Computed values

In experiments on Nb3Mo (alloy, Im-3m), the Debye temperature is 305 K (calorimetric, low-temperature specific heat). SevenNet-0 (machine-learned potential) gives Nb3Mo (space group Immm) a Hill shear modulus of 18.97 GPa, a Young's modulus E in the Hill approximation of 55.17 GPa, a Poisson's ratio from the Hill-averaged bulk and shear moduli of 0.454, a longitudinal sound velocity v_l (polycrystalline) of 5.053 km/s, a transverse elastic wave velocity in the polycrystal of 1.467 km/s and an elastic-constant Debye temperature T_D of 191.3 K.

PET-OMAD-S (machine-learned potential) gives cubic SnCd₆O₈ (space group Fm3̄m) a Hill shear modulus of 47.12 GPa, a Young's modulus E in the Hill approximation of 125.4 GPa, an elastic tensor component C11 of 182.7 GPa, an elastic tensor component C12 of 93.53 GPa, an elastic tensor component C44 of 48.87 GPa and a Poisson's ratio from the Hill-averaged bulk and shear moduli of 0.331.

SevenNet-0 (machine-learned potential) predicts that tetragonal AgRuSc₂C (space group P4/mmm) has a Hill shear modulus of 24.34 GPa, a Young's modulus E in the Hill approximation of 68.67 GPa, an elastic tensor component C11 of 212.5 GPa, an elastic tensor component C12 of 60.86 GPa, an elastic tensor component C13 of 91.60 GPa and an elastic tensor component C33 of 252.1 GPa.

MACE-MPA-0+D3(BJ) (machine-learned potential) gives triclinic SnAlAgTeS₃ (space group P1) a Hill shear modulus of 12.26 GPa, a Young's modulus E in the Hill approximation of 32.80 GPa, an ω_max(Γ) of the simulation cell of 415.4 cm⁻¹, an AgAlSnTe₄–AgAlSnS₄ mixing energy (I4̄ endmembers as reference) of 19.81 meV atom⁻¹, a Poisson's ratio from the Hill-averaged bulk and shear moduli of 0.338 and a longitudinal sound velocity v_l (polycrystalline) of 3.361 km/s.

When SnSe (Pnma) is measured, the shear modulus is 9.7 GPa (ultrasonic pulse echo) and the Young's modulus is 26.4 GPa (ultrasonic pulse echo). When SnSe (α, Pnma) is measured, the Poisson's ratio is 0.22. DFT-LDA predicts that NaCl-type tin selenide has a Hill shear modulus of 32.77 GPa, a Young's modulus E in the Hill approximation of 83.87 GPa, an elastic tensor component C11 of 159.5 GPa, an elastic tensor component C12 of 15.42 GPa, an elastic tensor component C44 of 18.11 GPa and a Poisson's ratio from the Hill-averaged bulk and shear moduli of 0.280.

PET-MAD-S 1.6+D3(BJ) (machine-learned potential) gives hexagonal YHBr₂ (space group P6₃/mmc) a Hill shear modulus of 19.22 GPa, a Young's modulus E in the Hill approximation of 47.15 GPa, an elastic tensor component C11 of 108.4 GPa, an elastic tensor component C12 of 24.16 GPa, an elastic tensor component C13 of 5.33 GPa and an elastic tensor component C33 of 29.04 GPa.

Stillinger-Weber (force field) gives triclinic HgZnCd₄Se₆ (space group P1) a Hill shear modulus of 28.98 GPa, a Young's modulus E in the Hill approximation of 74.09 GPa, an ω_max(Γ) of the simulation cell of 296.8 cm⁻¹, a Cd₂HgSe₃–Cd₂ZnSe₃ mixing energy (Cc endmembers as reference) of 2.383 meV atom⁻¹, a Poisson's ratio from the Hill-averaged bulk and shear moduli of 0.279 and a longitudinal sound velocity v_l (polycrystalline) of 3.927 km/s.

GGA-PBEsol gives rhombohedral Ag₃K₃Sb₂ (space group R3̄m) a Hill shear modulus of 11.04 GPa, a Young's modulus E in the Hill approximation of 28.41 GPa, an elastic tensor component C11 of 39.87 GPa, an elastic tensor component C12 of 12.91 GPa and an elastic tensor component C13 of 13.28 GPa.